DFT results

* cubic F6 Rb2 Sn1 (Fm-3m): SevenNet-0 (machine-learned potential) volume 20 A^3/atom
* Mo3 S8 W1, sheet, uniaxial strain of +4.5% parallel to the shortest primitive vector, no Poisson relaxation: PBE electron effective mass m* 0.37 m₀
* Ta2NiS5 (Cmcm): PET-OMAD-S+D3(BJ) (machine-learned potential) lowest zone-centre optic mode frequency (negative when imaginary) 42.59 1/cm
* TiSi2O6 (C2): GLLB-SC theoretical band gap 6.7 eV
* LuScO3 (P3m1): SevenNet-0 (machine-learned potential) lowest zone-centre optic mode frequency (negative when imaginary) 133.7 1/cm
* B2 MgY (Pm-3m), started as CsCl type: PBEsol incompressibility 43 GPa; vs experimental value: bulk modulus = 42 GPa (Voigt average from measured stiffnesses)
* marcasite-type OsSb2, uniaxial strain ∥ [100]: +2%, transverse dimensions constant: r2SCAN (remark: without LO-TO splitting) maximum zone-center phonon frequency (no LO-TO splitting) 226 1/cm
* orthorhombic As2 In3 P1 (Pmm2), biaxial ε_∥ = -1%, (001) plane: r2SCAN d_max from P to its first coordination shell 2.572 Å, lattice strain perpendicular to the (001) planes 1.082 %
* LaCoO3 (R-3c): PET-OMat-S (machine-learned potential) volume 12 A^3/atom; vs experimental value: LaCoO3 (Pm-3m): volume = 11.15 Å³/atom (diffraction)
* fluorite-type PtSn2 (Fm-3m): PBEsol ρ 10.70 g/cm³, mean NN distance 2.794 Å, cell parameter a 6.452 Å, mean Pt-site bond distance (CN = 8) 2.794 Å; vs experimental value: a = 6.433 Å
* hexagonal Co1 Nb1 Si1 (P-62m): LDA density of states within about 0.2 eV of the Fermi energy 0.857 states/eV per atom
* orthorhombic Cd1 Ge8 Ni1 (C222): PBEsol density of states within about 0.2 eV of the Fermi energy 0.392 states/eV per atom